DFT results

[DFT-PBEsol] InAlNSb [R3m] (remark: doubtful: it includes the strain energy of another functional's geometry): E_f = -0.09 eV atom⁻¹
[SCAN] Pt₄Ni₂Ge₃ [Amm2] (remark: doubtful: it includes the strain energy of another functional's geometry): E_f = -0.38 eV atom⁻¹
[DFT-PBEsol] Hf₂CN [R3̄m], +1% (0001) biaxial strain: relative change in the (0001) interplanar spacing = -0.624 %
[PET-OMat-S (machine-learned potential)] Ba₂AgSb [Fm3̄m], sheared by +1.12% between the [110] and [001] axes: lowest optical phonon frequency at Γ (imaginary shown as negative) = 53.32 cm⁻¹
[DFT-PBEsol] RuSi₂ [I4/mmm]: E_f = -0.30 eV atom⁻¹ [experiment: RuSi2 (phase not stated): formation enthalpy = -16 kcal/mol (298 K)]
[DFT-PBEsol] NbN [P63mc]: density of states N(E) averaged over approximately EF ± 0.2 eV = 0.290 states/eV per atom, average Fermi velocity = 3.310 10⁵ m/s
[vdW-DF] VNbO₄ [P2₁/c]: theoretical band-gap energy = 0.00 eV
[DFT-PBEsol] Li₄NaF₅ [I4/mmm], sheared by +1.12% between the [001] and [100] axes: effective mass of electrons = 0.83 mₑ
[PET-OMat-S (machine-learned potential)] MgZn₂O₃ [C2/m]: volume per atom = 10.0 Å3/atom
[PBE+rVV10L] Hf₂CSi [R3̄m], under 2 GPa: volume per atom = 15.3 Å3/atom
[rSCAN] GeBi₂SeTe₃, ultrathin sheet: E_f = -0.22 eV atom⁻¹
[PET-OMAD-S (machine-learned potential)] Al2CS [R3m], -0.5% uniaxial strain along [1-100]: energy relative to the unstrained structure = 0.217 meV atom⁻¹, uniaxial tensile stress (negative in compression) = -0.913 GPa
[GW (G0W0 from PBE)] cubic SrTiO3 [Pm-3m], at 2 GPa: theoretical band-gap energy = 3.34 eV [experiment: SrTiO3 (Pm-3m) at ambient pressure: band gap = 3.2 eV (298 K)]
[HSE06@PBE] AlB₃N₄ [Pm], ε_[100] = +2%, uniaxial: theoretical minimum direct band gap = 5.053 eV
[mBJ] KCuO [I4/mmm], keeping the RbCuO lattice: effective mass of electrons = 0.70 mₑ
[PET-OMat-S (machine-learned potential)] FeMnPdNi [Pmmm], ε_[010] = +2%, uniaxial: volume per atom = 13.1 Å3/atom
[r2SCAN+D3(BJ)] ZrSnS₃Se [P3m1]: E_f = -1.18 eV atom⁻¹
[DFT-PBEsol] LiTaO₃ [R3̄c]: Voigt–Reuss–Hill shear modulus = 103.3 GPa, modulus of elasticity (Hill average) = 254.4 GPa, elastic modulus C11 = 293.4 GPa, elastic modulus C12 = 66.53 GPa, elastic modulus C13 = 104.2 GPa [experiment: LiTaO3 (R3c): Young's modulus = 200 GPa (approximate value); LiTaO3 (trigonal, R3c): shear modulus = 92.02 GPa (298 K, Hill average of measured adiabatic single-crystal elastic constants)]
[DFT-PBE] Au2PtSnO4 [P-3m1] (remark: doubtful): mean nearest-neighbour distance = 2.103 Å, a = 3.431 Å, cell parameter along the c axis = 12.16 Å
[DFT-HSE06] matlockite-type BaFBr [P4/nmm], +1.2% uniaxial strain along [110]: theoretical band-gap energy = 6.07 eV [experiment: unstrained BaFBr (P4/nmm): optical gap = 7.6 eV (excitation spectrum threshold)]
[DFT (LDA)] GaAlS₃ [R32]: lowest optical phonon frequency at Γ (imaginary shown as negative) = 102.6 cm⁻¹
[DFT-PBE] Ti [Im-3m], at 2 GPa: density of states N(E) averaged over approximately EF ± 0.2 eV = 2.252 states/eV per atom, average Fermi velocity = 3.000 10⁵ m/s, enthalpy with the P6/mmm phase taken as zero = 116.8 meV atom⁻¹
[MACE-MPA-0 (machine-learned potential)] Nb₃CrN₄ [C2/m] (remark: not the ground state): E_f = -0.82 eV atom⁻¹
[PBE+U] CsHgNiF₆ [Imma]: net spin moment = 0.00 Bohr magnetons per atom